Computed values

The Ni<sub>Cu</sub> defect (site 4 of 4) in trigonal CoCu (space group P3m1, no. 156) (6.25% Ni substitution) was studied in r2SCAN meta-GGA, where its a equals 2.492 Å, its c-axis length equals 16.43 Å, its ⟨d⟩ from the doped site to its 12 NNs equals 2.503 Å and its relative variation of the volume per atom equals -0.544 %.
An isolated sheet of Sn<sub>2</sub>NiF<sub>6</sub> was studied in r2SCAN meta-GGA, where its a equals 5.861 Å and its thickness between the outermost atoms equals 1.755 Å.
Within r2SCAN+D3(BJ), Ta substituting for Nb in NbWMoS6 (space group P3m1) (1 in 4) is found to have an a of 3.226 Å, a c-axis length of 18.24 Å, a ⟨d⟩ from the doped site to its 6 NNs of 2.436 Å and a relative variation of the volume per atom of 0.130 %.
The N<sub>O</sub> defect (next to 3 Fe and 1 Zn) in rhombohedral Zn<sub>2</sub>VFe<sub>3</sub>O<sub>8</sub> (space group R-3m, no. 166) (on 1 of 16 sublattice sites) was studied in DFT (PBEsol) (remark: doubtful), where its a equals 5.807 Å, its c-axis length equals 14.29 Å, its ⟨d⟩ from the doped site to its 4 NNs equals 1.874 Å and its relative variation of the volume per atom equals -4.924 %.
rhombohedral Bi<sub>2</sub>Sb<sub>2</sub>S<sub>3</sub> (space group R-3m, no. 166) was studied in r2SCAN+D3(BJ), where its a equals 4.105 Å and its c-axis length equals 39.74 Å.
tetragonal CaAg<sub>5</sub>In (space group I-4m2, no. 119) was studied in r2SCAN meta-GGA, where its a equals 7.170 Å and its c-axis length equals 5.496 Å.
monoclinic Ag<sub>3</sub>O<sub>4</sub> (silver(II,III) oxide) (space group P2<sub>1</sub>/c, no. 14) was studied in r2SCAN meta-GGA, where its a equals 3.601 Å, its cell length b equals 9.237 Å, its c-axis length equals 5.678 Å, its theoretical density equals 7.040 g cm⁻³, its mean NN distance equals 2.036 Å and its cell angle beta (conventional cell) equals 104.5 °. As measured, it has a = 3.579, b = 9.208, c = 5.677 Å (X-ray diffraction, on the paper's own axes).
Within r2SCAN meta-GGA, Ti4MoNi (space group P4/mmm) is found to have an a of 3.120 Å, a c-axis length of 9.457 Å, a theoretical density of 6.243 g cm⁻³, a mean NN distance of 2.660 Å and a minimum distance between any two atoms of 2.636 Å.
Within r2SCAN+D3(BJ), hexagonal SnTe<sub>2</sub> (tin ditelluride) (space group P6<sub>3</sub>mc, no. 186) is found to have an a of 4.149 Å and a c-axis length of 12.78 Å.
triclinic InGa<sub>3</sub>Al<sub>3</sub>Sb<sub>7</sub> (space group P1, no. 1) was studied in r2SCAN meta-GGA, where its a equals 4.395 Å, its cell length b equals 6.202 Å and its c-axis length equals 15.84 Å.
Within r2SCAN meta-GGA, the Cu<sub>Cd</sub> defect (site 2 of 3) in rhombohedral Cd<sub>3</sub>Zn<sub>4</sub>Te<sub>7</sub> (space group R3m, no. 160) (on 1 of 9 sublattice sites) is found to have an a of 4.417 Å, a c-axis length of 76.54 Å, a ⟨d⟩ from the doped site to its 4 NNs of 2.561 Å and a relative variation of the volume per atom of -1.766 %.
The Sn<sub>Al</sub> defect in tetragonal ordered CuGa<sub>0.5</sub>Al<sub>0.5</sub>Te<sub>2</sub> (space group I-4, no. 82) (on 1 of 4 sublattice sites) was studied in r2SCAN meta-GGA, where its a equals 6.074 Å, its c-axis length equals 12.12 Å, its ⟨d⟩ from the doped site to its 4 NNs equals 2.903 Å and its relative variation of the volume per atom equals 2.099 %.
Within r2SCAN meta-GGA, monoclinic Y<sub>6</sub>As<sub>5</sub>Bi (space group C2/m, no. 12) is found to have an a of 7.244 Å, a cell length b of 12.54 Å, a c-axis length of 7.234 Å, a theoretical density of 5.992 g cm⁻³, a mean NN distance of 2.895 Å and a cell angle beta (conventional cell) of 109.5 °.
Within r2SCAN meta-GGA, orthorhombic MnAl<sub>6</sub> (space group Cmcm, no. 63) is found to have an a of 7.478 Å, a cell length b of 6.399 Å and a c-axis length of 8.743 Å. When MnAl6 (Cmcm) is measured, a = 7.552, b = 6.498, c = 8.87 Å (on the paper's own axes).
The Cl<sub>O</sub> defect (site 1 of 3) in monoclinic YGaO<sub>3</sub> (space group C2/c, no. 15) (on 1 of 24 sublattice sites) was studied in HSE06 hybrid DFT, where its a equals 10.03 Å, its cell length b equals 9.727 Å, its c-axis length equals 5.741 Å, its mean nearest-neighbor distance d<sub>NN</sub> of the dopant site equals 2.536 Å and its relative variation of the volume per atom equals 2.634 %.
Within HSE06 hybrid DFT, Mn substituting for Cu in BaCu2O2 (space group I41/amd) (1 in 12) is found to have an a of 5.798 Å, a c-axis length of 10.02 Å, a ⟨d⟩ from the doped site to its 2 NNs of 1.872 Å and a relative variation of the volume per atom of 1.288 %.
Within r2SCAN meta-GGA, anti-CdI2-type Ti2O (space group P-3m1) is found to have an a of 2.953 Å and a c-axis length of 4.810 Å. Experiment gives it a = 2.959 Å (anti-CdI2 type, 298 K).
Within r2SCAN meta-GGA, monoclinic Pd<sub>5</sub>S<sub>2</sub> (space group C2/c, no. 15) is found to have an a of 13.50 Å, a cell length b of 5.825 Å, a c-axis length of 5.488 Å, a theoretical density of 9.278 g cm⁻³, a mean NN distance of 2.348 Å and a cell angle beta (conventional cell) of 98.53 °.
Within r2SCAN meta-GGA, Au substituting for Pt (site 2 of 3) in Sc2Pt5Ge (space group Pbam) (10% Au) is found to have an a of 5.697 Å, a cell length b of 11.62 Å, a c-axis length of 3.961 Å, a ⟨d⟩ from the doped site to its 12 NNs of 2.939 Å and a relative variation of the volume per atom of 2.317 %.
triclinic SrBiAsO<sub>5</sub> (space group P-1, no. 2) was studied in HSE06 hybrid DFT, where its a equals 5.917 Å, its cell length b equals 7.120 Å and its c-axis length equals 7.146 Å.
Te substituting for S in CuAu-ordered CuInS2 (space group P-4m2) (1 in 16) was studied in r2SCAN meta-GGA, where its a equals 3.960 Å, its c-axis length equals 5.540 Å, its ⟨d⟩ from the doped site to its 4 NNs equals 2.655 Å and its relative variation of the volume per atom equals 2.352 %.
Within r2SCAN meta-GGA, the Ca<sub>Sr</sub> defect in tetragonal Sr<sub>2</sub>IrAuC (space group P4/mmm, no. 123) (on 1 of 12 sublattice sites) is found to have an a of 5.459 Å, a c-axis length of 3.832 Å, a ⟨d⟩ from the doped site to its 2 NNs of 2.622 Å and a relative variation of the volume per atom of -1.132 %.
Within r2SCAN meta-GGA, an isolated sheet of HfSn<sub>2</sub>S<sub>6</sub> is found to have an a of 6.369 Å and a thickness between the outermost atoms of 2.906 Å.
Within r2SCAN meta-GGA, monoclinic ordered Al<sub>0.25</sub>In<sub>0.25</sub>Ga<sub>0.5</sub>P<sub>0.25</sub>Sb<sub>0.75</sub> (space group Pm, no. 6) is found to have an a of 7.452 Å, a cell length b of 4.289 Å and a c-axis length of 7.493 Å.